When the (100) surface of PbSnSTe in Pmmn (4.4 Å film) is calculated with GGA-PBE, the surface energy is 0.1 J/m².

We ran PET-MAD-S 1.6 (machine-learned potential) on cubic In3W in Fm-3m (remark: doubtful: the cell and its end members may not have kept one structure) and found that its energy of mixing from W and In in the Im-3m structure is 848.5 meV/atom.

We ran GGA-PBEsol on double perovskite Ba2NiWO6 and found that its formation energy is -2.4 eV per atom.

When the rhombohedral NaCrSSe (11-20) surface in R3m (film 7.4 angstroms in thickness) is calculated with GGA-PBE, the mean distance to the nearest neighbour is 2.473 Å, the distance between the film's outermost nuclei is 5.806 Å and the shortest distance between two atoms is 2.284 Å.

When the monoclinic ZrTiGe2Si2 (100) surface in C2 (film 6.5 angstroms in thickness) is calculated with PET-MAD-S 1.6 (machine-learned potential), the surface energy is 1.5 J/m².

We ran GGA-PBEsol on triclinic LiAg3Mg2C4O12 in P1 and found that its formation energy is -1.5 eV per atom.

We ran GGA-PBEsol on the (100) surface of MoFeAl in I4mm (4.2 Å film) (remark: doubtful) and found that its surface energy is 3.0 J/m².

When tetragonal LaCuOSe in P4/nmm is calculated with GGA-PBEsol, the formation energy is -2.0 eV per atom.

When tetragonal Ga4AlP5 in I-4m2 is calculated with GGA-PBEsol, the lowest optical phonon at the zone centre (negative if imaginary) is 74.28 cm⁻¹, the mean electronic relative permittivity is 10.13 and the long-wavelength refractive index (mean over directions) is 3.183.

We ran rev-vdW-DF2 on a two-dimensional structure of trigonal ScGe2SbSe5 in P3m1 (layer count 1) (remark: doubtful) and found that its electron affinity is 5.6 eV.

When a neutral Pb-on-Sn antisite in BaPbSn2O6 in Amm2 (30-atom cell, from the pure elements) is calculated with PET-OMat-S (machine-learned potential), the formation energy is 2.7 eV.

We ran WC on the trigonal In2NP (11-20) surface in P3m1 (film 7.8 angstroms in thickness) and found that its ionization potential is 5.2 eV.

When the trigonal Cs2MgCdBr6 (10-10) surface in P-3m1 (film 6.6 angstroms in thickness) is calculated with r²SCAN, the computed band gap is 4.2 eV.

We ran PBE+D3(BJ) on a neutral native Mo interstitial (Mo_i) in trigonal Mo2SSe3 in P3m1 (24-atom supercell, elemental reference states) and found that its formation energy is 3.0 eV.

When an I dopant on a S site (I_S) (12-fold site) in PbCl2-type ThS2 (1 in every 16 substituted) is calculated with GGA-PBEsol, the computed widest gap near the Fermi level is 0.812 eV and the computed gap between filled and empty levels is 0.000 eV.

We ran PET-OMAD-S (machine-learned potential) on the orthorhombic Ba3LaAs2 (100) surface in Immm (film 7.0 angstroms in thickness) and found that its surface energy is 0.4 J/m².

When orthorhombic Ba2OI2 in Ibam is calculated with r²SCAN, the lattice constant a is 7.578 Å, the lattice constant b is 14.10 Å and the lattice constant c is 6.836 Å. Measurements on Ba2OI2 (Ibam) find a = 7.492, b = 13.909, c = 6.747 Å (re-indexed published powder X-ray pattern, on the paper's own axes).

When the monoclinic LaTaO4 (010) surface in P2/c (film 17.0 angstroms in thickness) is calculated with GGA-PBEsol, the electron affinity is 3.0 eV.

We ran GGA-PBE on hexagonal TaNbN2 in P-6m2 (remark: doubtful: it includes the strain energy of another functional's geometry) and found that its formation energy is -1.0 eV per atom.

When the cubic Si2C (001) surface in Fd-3m (film 8.1 angstroms in thickness) is calculated with non-SCC DFTB (tight binding), the surface energy is 0.5 J/m².

We ran GGA-PBE on Fe substituting for Co in TiCoNiSi6 in P3m1 (1 in 4) and found that its substitution energy is 0.4 eV.

We ran GGA-PBEsol on rhombohedral TiNbCN in R3m and found that its volume is 10 Å³ per atom.

We ran GGA-PBEsol on Nb substituting for Ti in cubic BaTiO3 in Pm-3m (1 in 8) (remark: doubtful) and found that its net spin moment of the cell is 0.052 μB and its largest spin moment on one atom is 0.015 μB.

When a Co dopant on a Fe site (Co_Fe) in trigonal FePtNi in P3m1 (biaxial ε∥ = -1% on (0001), 11.1% Co) is calculated with GGA-PBE, the lattice constant a is 2.647 Å, the lattice constant c is 6.400 Å, the mean distance from the doped site to its 12 nearest neighbours is 2.607 Å and the change in volume per atom is -0.120 %.

We ran r²SCAN on the cubic NbRu2Ti (110) surface in Fm-3m (film 6.6 angstroms in thickness) and found that its work function is 4.6 eV.

When a neutral Al-on-As antisite defect (Al_As) in tetragonal Al5P4As in I-4 (periodic cell with 40 atoms) is calculated with GGA-PBEsol (remark: doubtful), the computed widest gap near the Fermi level is 0.305 eV.

When monoclinic AlIn3P2AsSb in Cm is calculated with r²SCAN, the mean electron effective mass is 0.07 electron masses.

We ran revPBE on the orthorhombic TaTiSi2 (100) surface in Cmmm (film 7.1 angstroms in thickness) (remark: doubtful) and found that its density of states within about 0.2 eV of the Fermi level is 0.716 states/eV per atom.

We ran LDA on the tetragonal Cd (110) surface in I4/mmm (film 13.6 angstroms in thickness) and found that its work function is 4.2 eV. In experiments on Cd (P63/mmc), the work function is 4.22 eV (relatively uncertain, contact potential difference).

When the monoclinic AgCu2Sn (010) surface in P2_1/m (film 6.7 angstroms in thickness) is calculated with GGA-PBE, the density of states within about 0.2 eV of the Fermi level is 0.324 states/eV per atom.

We ran r2SCAN+D3(BJ) on the neutral P vacancy (V_P) (site 3 of 3) in tetragonal In3GaAl2P6 in P-4m2 (periodic cell with 24 atoms) (remark: doubtful) and found that its computed widest gap near the Fermi level is 0.755 eV.

We ran HSE on the (110) surface of NbP in I41md (3.5 Å film) and found that its work function is 4.3 eV.